At the AM05 level, cubic KF (potassium fluoride) (Fm$\bar{3}$m) shows a longitudinal sound speed of 4.54 km s⁻¹, a shear wave velocity of 2.61 km s⁻¹ and a characteristic Debye temperature Θ of 320 K. In the lab, it shows a longitudinal speed of sound of 4.641 km/s (298 K), a transverse speed of sound of 2.548 km/s (NaCl structure, polycrystal, derived from elastic constants and density, VRH average) and a Debye temperature of 332.8 K (NaCl structure, from elastic constants, near 0 K). According to revPBE+D3, orthorhombic Cs$_{2}$MgSn$_{3}$Se$_{8}$ (P2$_{1}$2$_{1}$2$_{1}$) has an enthalpy of formation of -0.71 eV/atom.